Computed values

AMSET without the carriers' screening of phonons (r2SCAN's bands fitted to HSE06's, with spin-orbit coupling) predicts that rhombohedral LaSe2Tl (R-3m) (temperature: 600, bands: hse06, carriers: holes, doping: 19) has a mobility of holes at 600 K by AMSET of 19 cm²/(V s), a mobility of holes at 600 K by AMSET along the second-best axis of 16 cm²/(V s), a share of polar phonons in the pure crystal's scattering of holes at 600 K of 99 %, a rate at which polar phonons scatter holes in the pure crystal at 600 K of 270.5 per ps, a mobility with 10¹⁹ holes per cm³ at 600 K by AMSET of 18 cm²/(V s) and a conductivity with 10¹⁹ holes per cm³ at 600 K by AMSET of 29 S/cm. As measured, Ag2O3Si (P212121) has a volume of 13.35 Å³/atom (diffraction). r2SCAN predicts that orthorhombic Ag2O3Si (Cmc2_1) has a volume of 13.4 Å³/atom. r2SCAN, from the optical spectrum predicts that rhombohedral MoRe2Ti (R3m) has a plasma energy of the free electrons of 3.36 eV. r2SCAN+rVV10 gives monoclinic CuSe4Tl (P2_1/c) a net moment of 0.00 μB/atom. the Boltzmann equation for a metal (on r2SCAN's electron-phonon coupling, with PBEsol's spin-orbit correction) gives Pt3TeSe3 (R3m) (spin-orbit: if heavy) a phonon-limited resistivity at 300 K in r2SCAN, with any correction for spin-orbit coupling of 29.18 μΩ cm, a phonon-limited resistivity at 300 K along the best direction of 21.41 μΩ cm, a ratio of the highest to the lowest resistivity by direction of 4.97, a mean free path of electrons at 300 K in r2SCAN, with any correction for spin-orbit coupling of 8.2 nm, a Drude lifetime of the electrons at 300 K in r2SCAN, with any correction for spin-orbit coupling of 14.2 fs and a resistivity at 300 K of a square wire 8 nm wide in r2SCAN, with any correction for spin-orbit coupling of 37.6 μΩ cm. r2SCAN predicts that a (0001) slab of hexagonal Mn3Pt (P6_3/mmc) has a surface energy of 1.62 J/m2. HSE06 predicts that monoclinic AsGe3P (C2/m) has a theoretical least direct gap of 0.49 eV, a density of 4.39 g/cm³ and an energy above competing phases of 68 meV/atom. r2SCAN gives monoclinic Al6As4O15 (C2/c) a net moment of 0.00 μB/atom. r2SCAN+rVV10 predicts that cubic HfOsTe (F-43m) has a shear modulus of 74 GPa and a Young's modulus of 193 GPa. r2SCAN+rVV10 predicts that the (101) surface of CuS2 (Pnnm) has a surface energy of 0.48 J/m2. r2SCAN+U gives trigonal Na2O7V3 (P-3) a bulk modulus of 59 GPa. r2SCAN+U gives monoclinic CuOTl (C2/c) an energy of formation of -0.62 eV/atom. r2SCAN predicts that tetragonal Ba3O5Si (I4/mcm) (remark: without LO-TO splitting) has a top optical phonon of 898 cm-1. r2SCAN+rVV10 predicts that cubic Cu4Ge4Li5Mg2 (F-43m) has a bulk modulus of 72 GPa. In the lab, BeGeN2 (Pmc21) shows a band gap of 4.9 eV (powder, diffuse reflectance). r2SCAN gives tetragonal BeGeN2 (P-4m2) a theoretical least direct gap of 3.71 eV. Boltzmann equation in PET-MAD, on a structure that the potential relaxed and DFT didn't predicts that trigonal Ag2LaO4Tl (P-3m1) (temperature: 300, grain: 50) has a mean lattice thermal conductivity at 300 K by the Boltzmann equation in a learned potential of 2.88 W/(m K), a lattice thermal conductivity in its best direction at 300 K by the Boltzmann equation in a learned potential of 3.24 W/(m K), a lattice thermal conductivity in its worst direction at 300 K by the Boltzmann equation in a learned potential of 2.70 W/(m K), a ratio of the best direction's lattice thermal conductivity to the worst's at 300 K by the Boltzmann equation in a learned potential of 1.20, a mean lattice thermal conductivity with one isotope of each element at 300 K by the Boltzmann equation in a learned potential of 2.89 W/(m K) and a mean width of the phonons, as a share of their frequency, at 300 K by the Boltzmann equation in a learned potential of 3.95 %. rev-vdW-DF2 gives triclinic BiC2CsO6 (P-1) a theoretical band gap of 3.81 eV. r2SCANh predicts that Cs2MgCdAu2Te4 (C222) (remark: without LO-TO splitting) has a top optical phonon of 251 cm-1. r2SCAN gives a (30-1) slab of monoclinic Be2S5Zn3 (C2) an ionization energy of 6.51 eV. r2SCAN predicts that tetragonal C4CaY (I4_1/amd) has a width of the clear window above the lowest plasmon of 1.90 eV, a width of the hyperbolic range of photon energy of 0.25 eV, a chroma C* of 71, a lightness L* of 73, a redness a* of 18 and a yellowness b* of 68. linear response in r2SCAN predicts that VB3 (R-3m) (spin-orbit: if heavy) has an electron-phonon coupling λ of 0.56. r2SCAN gives cubic H6Mn2Y (F-43m) a net moment of 0.00 μB/atom. r2SCAN gives BaLaZnTl (F-43m) a net moment of 0.00 μB/atom. r2SCAN predicts that a (001) slab of monoclinic Mg3Sb2 (C2/m) has a surface energy of 0.35 J/m2. r2SCAN+rVV10 predicts that monoclinic Ge2SbSc3Te8 (Cm) has a density of 5.67 g/cm³, an energy above competing phases of 72 meV/atom and a cohesive energy of 3.84 eV/atom. r2SCAN+rVV10 predicts that orthorhombic AlKO2 has a density of 2.89 g/cm³, an energy above competing phases of -147 meV/atom and a cohesive energy of 5.44 eV/atom. r2SCAN gives tetragonal Cs2MgSi2Ti (P-4m2) a net moment of 0.00 μB/atom. r2SCAN predicts that cubic FeMn4 (P2_13) has a bulk modulus of 85 GPa. HSE06 predicts that orthorhombic Cs2InSb2 (Cmcm) has a theoretical band gap of 1.06 eV. r2SCAN predicts that monoclinic C3Hf2Nb2 (C2/m) has an energy of formation of -0.85 eV/atom. When CuKO (I-4m2) is measured, the volume is 19.82 Å³/atom (diffraction). r2SCAN gives orthorhombic CuKO (Cmcm) a volume of 21.2 Å³/atom. r2SCAN predicts that Ga4Al5BiSb6As2 (P1) has a shear modulus of 35 GPa and a Young's modulus of 87 GPa.